First-principles data

| crystal | symmetry | system | method | remark | volume per atom [A^3/atom] | measured |
|---|---|---|---|---|---|---|
| CsInS3 | P21/c | - | DFT-PBEsol | - | 32.7 | - |
| HfWCN | P4/mmm | - | PET-MAD-S 1.6 (machine-learned potential) | - | 11.0 | - |
| LiZn4PBi2 | P4/mmm | - | DFT-PBE | - | 28.2 | - |
| MoV3O8 | Cm | under 3 GPa pressure | SevenNet-0 (machine-learned potential) | - | 12.3 | - |
| beta-quartz GeO2 | P6222 | - | MACE-MPA-0 (machine-learned potential) | - | 16.8 | GeO2 (P42/mnm): volume = 9.26 Å³/atom (diffraction) |
| Mn3Ru3In2C2 | Pmmm | - | DFT-PBEsol | not the ground state | 12.7 | - |
| AgHF2 | R-3m | under 8 GPa pressure | PET-MAD-S 1.6 (machine-learned potential) | - | 10.5 | - |
| CuGaSeTe | Cc | - | PET-OMAD-S (machine-learned potential) | - | 24.1 | - |
| Sb8Te9 | R-3m | +2% uniaxial deformation along [11-20] | PBE+D3(BJ) | - | 31.5 | unstrained Sb8Te9 (R-3m): volume = 31.85 Å³/atom (293 K, diffraction) |
| ε-InSe | - | - | optB88-vdW | - | 30.8 | - |
| GeSi4C5 | I-4m2 | +1.6% biaxial strain in the (001) plane | DFT-PBE | - | 11.0 | - |
| CaCO3 | Pnma | (001) biaxial strain, ε = +1.6% | DFT-PBEsol | - | 12.4 | unstrained CaCO3 (Pnma): volume = 11.35 Å³/atom (diffraction) |
| SbBO3 | P21/m | - | MACE-MPA-0 (machine-learned potential) | - | 14.6 | - |
| PtNiSi2 | Pmn21 | - | DFT (r2SCAN) | - | 13.6 | - |
| CdZn3Te4 | Cm | - | WC | - | 30.1 | - |
| La2NiO4 | I4/mmm | - | MACE-MPA-0 (machine-learned potential) | - | 15.0 | volume = 13.61 Å³/atom (diffraction) |
| Ti2Ni | Fd-3m | under 4.5 GPa pressure | MEAM (force field) | - | 14.2 | Ti2Ni (Fd-3m) at ambient pressure: volume = 15.11 Å³/atom (diffraction) |
| HfSe2 | Fm-3m | - | DFT-PBEsol | - | 22.5 | - |
| Ru4GeSi3 | R3 | (11-20) biaxial strain, ε = +3.6% | DFT (r2SCAN) | - | 14.0 | - |
| GeTe | P63/mmc | - | PW91 | - | 27.8 | GeTe (Fm-3m): volume = 27.16 Å³/atom (diffraction) |
| Ta2Nb2AsP3 | Pmm2 | +1.2% uniaxial deformation along [100] | DFT-PBEsol | - | 16.0 | - |
| NaTl-type LiCd | - | - | WC | - | 17.8 | - |
| RuNi2Ge | Fm-3m | - | SevenNet-l3i5 (machine-learned potential) | - | 12.7 | - |
| La2Au2GeIn | P3m1 | +3% uniaxial deformation along [1-100] | DFT-PBE | - | 25.6 | - |